formula	space group	system	expt.	method	volume [Å³ per atom]
MgO₃Si	C2/m, monoclinic	-	MgO3Si (Pbca): volume = 10.39 Å³/atom (diffraction)	SevenNet-0 (machine-learned potential)	10.4
CuS2	Pnnm	+1.5% uniaxial strain along [100]	unstrained CuS2 (P21): volume = 15.46 Å³/atom (293 K, diffraction)	PET-OMat-S (machine-learned potential)	16.7
SrDy2MnS5	I4/mcm	-	-	DFT-PBE	21.8
Fe₂MnNi₃	C2/m, monoclinic	-1% strain applied along the [100] axis	-	MACE-MPA-0 (machine-learned potential)	11.4
As₃In₇P₄	Cm, monoclinic	biaxially strained by +1.2% in the (001) plane	-	GFN1-xTB (tight binding)	27.5
Hf₂MgO₅	Cmcm, orthorhombic	biaxially strained by -1% in the (010) plane	-	DFT-PBEsol	12.9
CO₆Si₂	C222, orthorhombic	P = 2 GPa	-	SevenNet-l3i5 (machine-learned potential)	11.7
AlInN₄Sc₂	P-4m2, tetragonal	-1.5% strain applied along the [100] axis	-	DFT-PBE	13.8
Nb2Si3C5	R3m	at 2 GPa	-	DFT (LDA)	11.5
Ge₂HfTi	R-3m, rhombohedral	-	-	DFT-PBE	18.8
MgO₂Sn	P2₁/m, monoclinic	-	-	DFT-r2SCAN	16.1
As₂BiO₁₀Sb	P-1, triclinic	-	-	DFT-PBE	14.8
LiMgMn₃O₈Zn	R3m, rhombohedral	-	-	SevenNet-l3i5 (machine-learned potential)	10.7
Laves phase Bi₂Rb	-	biaxially strained by +2% in the (001) plane	-	DFT-PBE	38.7
HfO₈Ti₂Zr	P-4m2, tetragonal	-	-	DFT-r2SCAN	12.8
PbZnSeTe	R3m	-	-	DFT-PBEsol	33.0
LiO₃Ta	Cmcm, orthorhombic	-	LiO3Ta (R3c): volume = 10.56 Å³/atom (diffraction)	DFT-PBEsol	13.9
BaMg₂Pb₂	P4/nmm, tetragonal	biaxially strained by +1.5% in the (001) plane	unstrained BaMg2Pb2 (P4/nmm): volume = 30.27 Å³/atom (diffraction)	PET-OMat-S (machine-learned potential)	31.9
Al5Ga2N7	R3m	-	-	PET-OMat-S (machine-learned potential)	11.0
Pd₂TiZn	Fm-3m, cubic	-	-	PET-OMAD-S (machine-learned potential)	14.4
Ba₂O₉SrTi₃	Cmmm, orthorhombic	P = 5 GPa	-	PW91	12.4
Ge₃SnTe₄	C2/m, monoclinic	-2.4% strain applied along the [100] axis	-	DFT (LDA)	26.5
Fe₃GeSn	R3m, rhombohedral	biaxially strained by -1.5% in the (0001) plane	-	MACE-MPA-0 (machine-learned potential)	14.7
CdSnS2	P4/nmm	-	-	rev-vdW-DF2	24.2